Task: estimate the LAK result for orthorhombic SnBrI (Pnma) (biaxially strained by +1.5% in the (001) plane).
Answer: calculated E_g (direct) 2.841 eV

Task: estimate the DFT (PBEsol) result for Ni2Cu (P-3m1) (-0.75% biaxial strain in the (0001) plane).
Answer: magnetic moment per atom 0.3 μ_B/atom

Task: estimate the HSEsol result for a sheet of In2TeSe.
Answer: calculated energy gap 1.9 eV

Q: What does AM05 give for tetragonal Pb4GeS5 (I4)?
A: The calculated E_g (direct) is 0.639 eV.

Task: estimate the DFT (PBEsol) result for orthorhombic FeCoMn (Pnma).
Answer: V/N 10 Å³ per atom

Q: What does r2SCAN meta-GGA give for rhombohedral Mn4GeTe5 (R-3m) (remark: not the ground state)?
A: The C13 is 36.72 GPa, the C33 is 94.53 GPa, the C44 is 35.53 GPa, the maximum site-projected spin moment is 4.710 Bohr magnetons, the Poisson's ratio ν_H in the Hill approximation is 0.258 and the v_L (polycrystal) is 4.031 km s⁻¹.

Task: estimate the DFT-LDA result for trigonal NaCrS2 (sodium thiochromite) (P-3m1).
Answer: maximum site-projected spin moment 2.956 Bohr magnetons
In experiments on NaCrS2 (R-3m), the ordered moment is 2.48 μB (for Cr, powder neutron diffraction).

Q: What does DFT (PBEsol) give for monoclinic NaFeCr2O8 (C2/m)?
A: The ΔE_f is -1.7 eV atom⁻¹.

Q: What does HSE06+BSE give for triclinic C11H17NO3 (P1)?
A: The binding energy of the first direct exciton is 2.089 eV, the lowest bright exciton energy is 4.030 eV and the index of refraction at 589 nm (excitons included) is 1.720.

Q: What does DD-r2SCANH give for tetragonal CsRbWO4 (I-4)?
A: The calculated E_g (direct) is 8.518 eV.

Q: What does DFT (PBEsol) give for triclinic MnCoCl3I (P1) (remark: not the ground state)?
A: The magnetic moment per atom is 1.3 μ_B/atom.

Task: estimate the r2SCAN meta-GGA result for KIn3P2Te2 (P-4m2) (remark: doubtful: the cell is unstable against strain in DFT).
Answer: C11 69.46 GPa, C12 10.13 GPa, C13 26.65 GPa, C33 62.95 GPa and C44 -61.07 GPa

Task: estimate the HSE12s result for hexagonal NiSnPd3Al (P-6m2).
Answer: D(E) averaged from about 0.2 eV below to about 0.2 eV above E_F 0.313 states/eV per atom

Q: What does r2SCAN meta-GGA give for monoclinic CeY3Rh4P4 (C2) (biaxially strained by +2% in the (001) plane)?
A: The cell parameter a is 5.704 Å, the b is 14.59 Å, the unit cell dimension c is 5.475 Å, the D_calc is 6.871 g/cc, the avg. NN distance r_NN is 2.553 Å and the minimum first-shell distance around Rh is 2.334 Å.

Task: estimate the HSE06 hybrid DFT result for tetragonal Ti5CuNi2 (P4_2/mmc).
Answer: D(E) averaged from about 0.4 eV below to about 0.4 eV above E_F 1.108 states/eV per atom

Task: estimate the DFT (PBEsol) result for V5Ru4Ni (P4/mmm).
Answer: calculated energy gap 0.0 eV

Task: estimate the DFT (PBEsol) result for hexagonal Mn4C2PSe (P-6m2) (remark: without LO-TO splitting).
Answer: top zone-centre optical mode 607 1/cm

Task: estimate the PET-MAD-S 1.6 (machine-learned potential) result for cubic TiIrRhCd (F-43m).
Answer: compression modulus 200 GPa

Q: What does MS2 give for orthorhombic HfZr2GeO8 (Cmmm)?
A: The calculated energy gap is 2.6 eV.

Q: What does rev-vdW-DF2 give for trigonal SrZn2Sb2 (P-3m1)?
A: The calculated energy gap is 0.0 eV.
Experiment gives it a band gap of 0.27 eV (polycrystal, thermal gap from the Seebeck maximum).

Task: estimate the r2SCAN meta-GGA result for monoclinic GeSiO3 (P2/c) (lattice parameters set to SnSiO3 values) (remark: without LO-TO splitting).
Answer: top zone-centre optical mode 1165 1/cm

Q: What does rev-vdW-DF2 give for rhombohedral GeSb2S4 (R3m) (biaxially strained by -1.6% in the (0001) plane)?
A: The calculated E_g (direct) is 0.189 eV.

Q: What does DFT (PBEsol) give for orthorhombic TaNiPd (Pmmn)?
A: The D(E) averaged from about 0.4 eV below to about 0.4 eV above E_F is 0.529 states/eV per atom.

Task: estimate the PET-OMat-S+D3(BJ) (machine-learned potential) result for monoclinic GaBr2I (C2/m).
Answer: compression modulus 7 GPa

Task: estimate the DFT (PBEsol) result for MnCu14Al (P4/mmm).
Answer: D(E) averaged from about 0.4 eV below to about 0.4 eV above E_F 0.366 states/eV per atom, spin polarisation near the Fermi level -18.38 % and maximum site-projected spin moment 3.642 Bohr magnetons

Task: estimate the HISS result for tetragonal La2Y2In2O (I4/mmm).
Answer: D(E) averaged from about 0.2 eV below to about 0.2 eV above E_F 0.216 states/eV per atom, polycrystalline shear modulus in the Voigt-Reuss-Hill approximation 43.54 GPa, E_VRH 106.7 GPa, C11 128.5 GPa, C12 50.64 GPa and C13 29.59 GPa

Task: estimate the CHGNet 0.3.0 (machine-learned potential) result for orthorhombic BaFePtP2 (F222) (-1.5% [110] uniaxial strain).
Answer: ΔE vs. the undeformed cell 0.597 meV per atom and applied uniaxial stress (σ > 0 for tension) -0.526 GPa

Task: estimate the r2SCAN+D3(BJ) result for orthorhombic CaCuO2 (Cmmm) (biaxially strained by -1.5% in the (010) plane).
Answer: V/N 11 Å³ per atom

Q: What does DFT (PBEsol) give for a 2D slab of HfZrS2Te2 (+1.5% in-plane uniaxial strain perpendicular to the shortest lattice vector, other dimensions fixed)?
A: The ΔE vs. the undeformed cell is 1.641 meV per atom and the 2D uniaxial stress σ (positive in tension) is 0.957 N/m.

Q: What does HSEsol give for rhombohedral RbTaI6 (R-3m)?
A: The calculated E_g (direct) is 2.003 eV and the orientationally averaged effective hole mass (harmonic average) is 1.422 m0.

Task: estimate the BLYP result for trigonal Sr3Mg2Ag2Sb4 (P-3m1).
Answer: orientationally averaged effective hole mass (harmonic average) 0.099 m0

Task: estimate the SevenNet-l3i5 (machine-learned potential) result for cubic Sr2FeTaO6 (Fm-3m).
Answer: polycrystalline shear modulus in the Voigt-Reuss-Hill approximation 82.75 GPa, E_VRH 210.7 GPa, C11 265.4 GPa, C12 99.69 GPa, C44 82.70 GPa and Poisson's ratio ν_H in the Hill approximation 0.273